Computed values

formula  space group  system  measured  functional  remark  volume [A^3/atom]
alpha-rhombohedral elemental boron  -  uniaxial strain ε = -3% along [1-100]  unstrained B (R-3m): volume = 7.32 Å³/atom (diffraction)  PET-MAD-S 1.6 (machine-learned potential)  -  7.0
MnPtGa  P63/mmc  -0.5% uniaxial strain along [1-100]  unstrained MnPtGa (P63/mmc): volume = 15.08 Å³/atom (diffraction)  PET-OMat-S (machine-learned potential)  -  15.1
InGaSSe  P-6m2  -  -  PBE+D3(BJ)  -  25.3
ordered Ga0.625Al0.375N  Cm, monoclinic  uniaxial strain ε = +1% along [001]  -  PET-OMat-S (machine-learned potential)  -  11.4
rock-salt chromium(III) nitride  -  -  volume = 8.92 Å³/atom (diffraction)  DFT (PBEsol)  not the ground state  8.4
FeNi3  P4/mmm, tetragonal  -  FeNi3 (Pm-3m): volume = 11.14 Å³/atom (diffraction)  DFT (PBEsol)  -  10.6
AlW3  P2/m, monoclinic  -  -  DFT (PBE)  -  15.9
TiWCN  R3m, rhombohedral  -  -  SevenNet-l3i5 (machine-learned potential)  -  10.2
monoclinic zirconium(IV) oxide  -  (010) in-plane biaxial strain of -0.8%  unstrained ZrO2 (P21/c): volume = 11.70 Å³/atom (diffraction)  MACE-MPA-0 (machine-learned potential)  -  12.2
Al3As2Sb  P3m1, trigonal  (10-10) in-plane biaxial strain of +1.5%  -  DFT (r2SCAN)  -  25.5
ordered Ge1.5Si1.5N4  R3, rhombohedral  uniaxial strain ε = +0.75% along [0001]  -  DFT (PBE)  -  10.7
Ba2GaNbO6  Pmm2, orthorhombic  -  -  DFT (PBE)  -  13.7
fluorite-type silicon(IV) oxide  Fm-3m, cubic  -  SiO2 (P3221): volume = 12.56 Å³/atom (diffraction)  PW91  -  8.0
BAlN2  R3m, rhombohedral  -  -  DFT (PBEsol)  -  8.2
YLuGa2O6  I-42m, tetragonal  -  -  PET-MAD-S 1.6 (machine-learned potential)  -  10.8
sodium orthothiostannate  P-421c, tetragonal  -  -  DFT-LDA  -  22.3
calcium gallium sulfide  Cccm, orthorhombic  uniaxial strain ε = +0.75% along [100]  unstrained CaGa2S4 (P21/c): volume = 22.55 Å³/atom (270 K, diffraction)  PET-OMAD-S (machine-learned potential)  -  21.4
ordered Si2.5Ge0.5N4  Pm, monoclinic  (001) in-plane biaxial strain of +0.75%  -  DFT (PBE)  -  11.0
LiAgIn2Te4  I-4, tetragonal  -  -  PET-OMAD-S (machine-learned potential)  -  32.7
SrPbSn  P63/mmc, hexagonal  -  -  MACE-MPA-0 (machine-learned potential)  -  34.6
tetragonal lanthanum oxide fluoride  -  -  volume = 16.32 Å³/atom (diffraction)  BLYP  -  17.1
GaB2Sb3  P3m1, trigonal  -  -  DFT-LDA  -  20.9
hcp elemental ruthenium  -  (0001) in-plane biaxial strain of +1.5%  unstrained Ru (P63/mmc): volume = 13.57 Å³/atom (diffraction)  DFT (r2SCAN)  -  13.8
Mg2Zn5O7  R3m  -0.5% biaxial strain in the (10-10) plane  -  MACE-MPA-0+D3(BJ) (machine-learned potential)  -  12.0